According to MACE-MPA-0 (machine-learned potential), YSc2In2N5 in Cm (remark: without LO-TO splitting) has a highest phonon wavenumber at q = 0 (without LO–TO splitting) of 552 1/cm.
According to GGA-PBEsol, ordered AlP0.5Sb0.5 in R3m (ε_biax = -4.5% in the (10-10) plane) has a total energy per atom referenced to zero strain of 42.36 meV/atom and a ⟨σ∥⟩ (tension positive) of -6.061 GPa.
According to rSCAN, Be5Sc in P6/mmm has an E_f of -0.22 eV/atom.
According to optB88-vdW, LuSi (lutetium monosilicide) in Cmcm has a density of states within about 0.2 eV of the Fermi energy of 0.455 states/eV per atom.
At the GGA-PBEsol level, W3Pd in Pm-3n shows a V/N of 15.4 Å³ per atom.
At the AM05 level, Ga3BAs4 in R3m (remark: doubtful: it includes the strain energy of another functional's geometry) shows an E_f of -0.10 eV/atom.
Experimentally, unstrained CdGeP2 (I-42d) has a = 5.741, c = 10.775 Å. Experimentally, unstrained CdGeP2 (chalcopyrite, I-42d) has a density of 4.48 g/cm³. According to HSE, chalcopyrite cadmium germanium phosphide in I-42d (ε_biax = +0.5% in the (001) plane) has a unit-cell edge length a of 5.791 Å, a unit-cell edge length c of 10.78 Å, a calculated density of 4.539 g/cc, an average nearest-neighbour interatomic distance of 2.398 Å, a shortest Cd–neighbor distance in the first coordination shell of 2.573 Å and a distance from cadmium to the furthest atom in its first coordination sphere of 2.573 Å.
According to HISS, BeCdSeTe in Pmm2 (+1% biaxial strain in the (100) plane) has a computed Eg of 2.04 eV.
At the MACE-MPA-0 (machine-learned potential) level, Ag2ZnSiTe4 in I-42m shows a VRH shear modulus G of 12.25 GPa, a Young's modulus (Voigt–Reuss–Hill average) of 33.23 GPa, a stiffness matrix element C11 of 47.17 GPa, a stiffness matrix element C12 of 32.43 GPa, a stiffness matrix element C13 of 33.94 GPa and a stiffness matrix element C33 of 54.56 GPa.
According to HSE, MnP-type platinum monogermanide has a wavenumber of the lowest-lying optical phonon at the Brillouin zone centre (negative if imaginary) of 45.98 1/cm.
In the lab, SiO2 (P43212) shows a shear modulus of 39.1 GPa (α-cristobalite, 298 K, Voigt-Reuss-Hill average), a Young's modulus of 65 GPa (low cristobalite, 296 K), a C11 of 59.4 GPa (Brillouin scattering), a C12 of 3.8 GPa (single crystal, Brillouin scattering) and a C13 of -4.4 GPa (single crystal, Brillouin scattering). According to GGA-PBEsol, low cristobalite (silica) has a VRH shear modulus G of 39.78 GPa, a Young's modulus (Voigt–Reuss–Hill average) of 61.47 GPa, a stiffness matrix element C11 of 52.49 GPa, a stiffness matrix element C12 of 3.11 GPa and a stiffness matrix element C13 of -7.00 GPa.
According to HSE, Na2LiSb in P63/mmc has an E_f of -0.59 eV/atom.
At the PET-MAD-S 1.6 (machine-learned potential) level, CdZn3Hg2S5Se in Cm shows a bulk elastic modulus of 63 GPa.
At the GGA-PBEsol level, Ag2P2O7 in C2/m (remark: without LO-TO splitting) shows a highest phonon wavenumber at q = 0 (without LO–TO splitting) of 1087 1/cm.
At the GGA-PBEsol level, TaW5 in Cmmm shows a wavenumber of the lowest-lying optical phonon at the Brillouin zone centre (negative if imaginary) of 150.0 1/cm, an electron-phonon interaction constant lambda of 0.203 and an electronic mean free path ℓ at room temperature of 22.93 nm.
According to r²SCAN, Al2PAs in P-4m2 (at 8 GPa) has a change in cell volume of -7.784 %.
According to GGA-PBEsol, ScWF6 in Fm-3m has a bulk elastic modulus of 104 GPa.
At the PET-OMat-S (machine-learned potential) level, SrCaBr2 in R-3m (-1.5% uniaxial strain along [1-100]) shows a V/N of 42.4 Å³ per atom.
According to r²SCAN, Ba2Co2Zn in R-3m has an E_f of 0.05 eV/atom.
At the DFT-LDA level, B2SbAs in P-4m2 shows a computed Eg of 0.80 eV.
According to DFT-LDA, 1T-palladium disulfide in P-3m1 has a density of states within about 0.2 eV of the Fermi energy of 0.334 states/eV per atom and an average vF of 4.076 10⁵ m/s.
At the GGA-PBEsol level, MgScPt in I4mm (lattice parameters set to MgScNi values) (remark: without LO-TO splitting) shows a highest phonon wavenumber at q = 0 (without LO–TO splitting) of 314 1/cm.
At the mBEEF level, Si3Ge5 in Amm2 (remark: doubtful: it includes the strain energy of another functional's geometry) shows an E_f of 0.01 eV/atom.
According to r²SCAN, RhNiZn2 in P4/mmm has a V/N of 12.5 Å³ per atom.